{"formula": "InAg3Ca4", "sg": "R-3m, No. 166", "xc": "r²SCAN", "volume per atom [Å³/atom]": 25.8}
{"formula": "NbInO3", "sg": "Fd-3m, No. 227", "xc": "r²SCAN", "volume per atom [Å³/atom]": 14.8}
{"formula": "Al2Cu4Ti3", "sg": "P-3m1, No. 164", "xc": "r²SCAN", "volume per atom [Å³/atom]": 13.9}
{"formula": "AgCuHgSnSe4", "sg": "I-4", "xc": "r2SCAN+rVV10", "volume per atom [Å³/atom]": 25.9}
{"formula": "PtNiMn2Sb2", "sg": "R3m, No. 160", "xc": "r²SCAN", "volume per atom [Å³/atom]": 18.6}
{"formula": "Zn7BeSr16P16", "sg": "P1, No. 1", "xc": "r²SCAN", "volume per atom [Å³/atom]": 25.8}
{"formula": "Al2Sr3O6", "sg": "P2_1/c, No. 14", "xc": "r2SCAN+rVV10", "volume per atom [Å³/atom]": 15.5}
{"formula": "TiMgTeO6", "sg": "P4_2nm, No. 102", "xc": "r2SCAN+U", "volume per atom [Å³/atom]": 10.8}
{"formula": "Sn3Ti16MnO40", "sg": "P1, No. 1", "xc": "r²SCAN", "volume per atom [Å³/atom]": 10.6}
{"formula": "Nb3Ta6Te2S3", "sg": "P2_1/m, No. 11", "xc": "r²SCAN", "volume per atom [Å³/atom]": 19.1}
{"formula": "Sr7Cu8CoO16", "sg": "P1", "xc": "r2SCAN+U", "volume per atom [Å³/atom]": 13.0}
{"formula": "IrDySi", "sg": "Pnma, No. 62", "xc": "r²SCAN", "volume per atom [Å³/atom]": 17.8, "measured": "volume = 17.72 Å³/atom (diffraction)"}
{"formula": "Zr2NiAs2", "sg": "P63/mmc", "xc": "r2SCAN+rVV10", "volume per atom [Å³/atom]": 17.4}
{"formula": "VCa2O4", "sg": "I4/mmm, No. 139", "xc": "r2SCAN+U", "volume per atom [Å³/atom]": 12.1}
{"formula": "Ti6CSe2", "sg": "C2/m", "xc": "r²SCAN", "volume per atom [Å³/atom]": 14.8}
{"formula": "PdCa3As2", "sg": "Pnma, No. 62", "xc": "r2SCAN+rVV10", "volume per atom [Å³/atom]": 23.7}
{"formula": "BiYLa", "sg": "I4/mmm, No. 139", "xc": "r²SCAN", "volume per atom [Å³/atom]": 33.0}
{"formula": "TiAlCsO4", "sg": "Imm2, No. 44", "xc": "r²SCAN", "volume per atom [Å³/atom]": 18.4}
{"formula": "Ru2CaB2", "sg": "I4/mmm, No. 139", "xc": "GGA-PBEsol", "volume per atom [Å³/atom]": 15.2}
{"formula": "Sn3SrSe4", "sg": "Pm, No. 6", "xc": "r²SCAN", "volume per atom [Å³/atom]": 28.7}
{"formula": "Hg11SrCs12Sb12Se36", "sg": "Cm, No. 8", "xc": "HSEsol", "volume per atom [Å³/atom]": 32.6}
{"formula": "Ni3Mg2P", "sg": "R-3m, No. 166", "xc": "r2SCAN+rVV10", "volume per atom [Å³/atom]": 12.5}
{"formula": "CoLaPO", "sg": "P4/nmm, No. 129", "xc": "r²SCAN", "volume per atom [Å³/atom]": 16.4}
{"formula": "clinopyroxene-type VLiO3", "xc": "r²SCAN", "volume per atom [Å³/atom]": 11.6}
{"formula": "MgSr3Si2O8", "sg": "C2/c, No. 15", "xc": "HSE06", "volume per atom [Å³/atom]": 12.8, "measured": "MgSr3Si2O8 (P21/c): volume = 12.78 Å³/atom (diffraction)"}
{"formula": "beta-Ge3N4", "sg": "P63/m", "xc": "HSE06", "volume per atom [Å³/atom]": 12.3}
{"formula": "X2-Sc2SiO5", "xc": "r²SCAN", "volume per atom [Å³/atom]": 11.7}
{"formula": "Ca2AlO3Br", "sg": "P4/nmm", "xc": "r²SCAN", "volume per atom [Å³/atom]": 14.9}
{"formula": "AgInMo2O8", "sg": "C2/c", "xc": "HSE06", "volume per atom [Å³/atom]": 16.7}
{"formula": "MnLi2SiO4", "sg": "Pmn2_1, No. 31", "xc": "r²SCAN", "volume per atom [Å³/atom]": 10.4, "measured": "volume = 10.52 Å³/atom (295 K, diffraction)"}
{"formula": "La4Sn2O", "sg": "I4/mmm", "xc": "r2SCAN+rVV10", "volume per atom [Å³/atom]": 29.6}
{"formula": "MgMoN2", "sg": "P63/mmc", "xc": "r²SCAN", "volume per atom [Å³/atom]": 10.0, "measured": "volume = 9.68 Å³/atom (298 K, diffraction)"}